DFT results

orthorhombic BaPbTi2O6 (barium lead titanium oxide) in Pmm2 was studied in HSE12, where its theoretical minimum direct energy gap equals 3.787 eV.

monoclinic Ag2CdSiS2Se2 in C2 (+0.8% biaxial strain in the (001) plane) was studied in AM05, where its theoretical minimum direct energy gap equals 0.787 eV.

tetragonal Hg2Zn5S7 (mercury zinc sulfide) in I-4m2 was studied in DFT-LDA, where its theoretical minimum direct energy gap equals 1.013 eV.

Within DFT-LDA, hexagonal Cd4ScAlO7 (cadmium scandium aluminum oxide) in P6_3/mmc is found to have a theoretical minimum direct energy gap of 0.483 eV.

tetragonal Ca2ZrO2Se2 in I4/mmm was studied in DD-RSH-CAM+SOC, where its theoretical minimum direct energy gap equals 3.297 eV.

Within B3LYP, rhombohedral zinc selenide (ZnSe) in R-3m is found to have a theoretical minimum direct energy gap of 3.069 eV. Experimentally, ZnSe (F-43m) has a band gap of 2.6 eV (0 K).

Within r2SCANh, orthorhombic lithium pertechnetate (LiTcO4) in Cmcm (on the lattice of LiMnO4) is found to have a theoretical minimum direct energy gap of 4.247 eV and a median of the optical transition energies of 7.911 eV.

Within HSEsol, monoclinic CH3I in P2_1/c is found to have a theoretical minimum direct energy gap of 4.382 eV and a directional harmonic mean hole mass ⟨1/m_h*⟩⁻¹ of 1.692 m0.

triclinic C6H4F4Br2N2 in P-1 was studied in RS-DDH, where its theoretical minimum direct energy gap equals 6.844 eV.

Within DFT (PBEsol), M-type lutetium tantalate in C2/c is found to have a theoretical minimum direct energy gap of 4.007 eV.

monoclinic In3GaAl6As6Sb4 in C2 (+1% uniaxial strain along [100]) was studied in GLLB-SC, where its theoretical minimum direct energy gap equals 1.369 eV.

MgBeZn4S6 in Cm (-2% uniaxial strain along [100]) was studied in GW (G₀W₀@HSE06), where its theoretical minimum direct energy gap equals 4.458 eV.

Within HSE06 hybrid DFT, tetragonal Cs2SrCdSb2 (cesium strontium cadmium antimonide) in P-4m2 is found to have a theoretical minimum direct energy gap of 1.243 eV and a directional harmonic mean hole mass ⟨1/m_h*⟩⁻¹ of 0.648 m0.

orthorhombic lithium tetraselenophosphate (Li3PSe4) in Pmn2_1 (-1.6% biaxial strain in the (010) plane) was studied in HISS, where its theoretical minimum direct energy gap equals 3.362 eV.

Within HSE06+D3, trigonal Sb4TeSe3Cl4 in P3m1 is found to have a theoretical minimum direct energy gap of 1.663 eV and a directional harmonic mean hole mass ⟨1/m_h*⟩⁻¹ of 1.087 m0.

Within HSE06 hybrid DFT, dolomite CaMgC2O6 in R-3 is found to have a theoretical minimum direct energy gap of 7.683 eV.

Within DFT-LDA, tetragonal carbon disulfide (CS2) in P4_2/mnm is found to have a theoretical minimum direct energy gap of 2.561 eV.

B1 rubidium fluoride was studied in HSE06@PBE, where its theoretical minimum direct energy gap equals 7.964 eV. In experiments on it, the band gap is 10.3 eV (NaCl structure).

orthorhombic InAl2Sb3 (indium aluminum antimonide) in Imm2 was studied in DFT (PBEsol), where its theoretical minimum direct energy gap equals 0.799 eV.

orthorhombic C4H4I2ZnN2 in Imma (at 1.5 GPa) was studied in sX-LDA, where its theoretical minimum direct energy gap equals 2.388 eV.

Within DFT-LDA, hexagonal SrTa4O11 (strontium tantalum oxide) in P6_322 (at 16 GPa) is found to have a theoretical minimum direct energy gap of 3.881 eV.

rock-salt lead sulfide (-0.5% biaxial strain in the (110) plane) was studied in PBEsol+SOC (remark: doubtful: the gap is so narrow that the bands may be crossed or inverted), where its theoretical minimum direct energy gap equals 0.094 eV. Experiment gives unstrained PbS (rocksalt, Fm-3m) a smallest direct gap of 0.41 eV (300 K).

Within SOGGA, α-PbO2-type tin dioxide in Pbcn (-3% biaxial strain in the (100) plane) is found to have a theoretical minimum direct energy gap of 1.403 eV. Experiment gives SnO2 (Pbcn) a band gap of 3.74 eV (film, optical transmission).

Within HSE06+D3, triclinic C2H8INOGe in P-1 (at 4.5 GPa) is found to have a theoretical minimum direct energy gap of 4.382 eV.

Within DD-r2SCANH, PbZn7O8 in P3m1 is found to have a theoretical minimum direct energy gap of 3.770 eV.

Within HSE06+D3(BJ), CHN5O3 in Cc is found to have a theoretical minimum direct energy gap of 4.583 eV.

AuRhGeS4 in Imma was studied in WC, where its theoretical minimum direct energy gap equals 0.655 eV.

monoclinic K2Ge2F4ICl in Pm was studied in SCAN, where its theoretical minimum direct energy gap equals 3.576 eV.

CaC2 in I4/mmm was studied in GW (G₀W₀@LDA), where its theoretical minimum direct energy gap equals 4.242 eV.

Within B3PW91, rhombohedral CuVF6 (copper vanadium fluoride) in R-3 is found to have a theoretical minimum direct energy gap of 1.332 eV.

chalcopyrite cadmium germanium phosphide in I-42d (+0.8% biaxial strain in the (110) plane) was studied in DFT (PBEsol), where its theoretical minimum direct energy gap equals 0.745 eV. Experiment gives CdGeP2 (chalcopyrite, I-42d) a band gap of 1.72 eV (300 K, direct, undoped).

Within HSE06 hybrid DFT, triclinic Ag4TeSe2 in P1 (remark: doubtful) is found to have a theoretical minimum direct energy gap of 0.902 eV.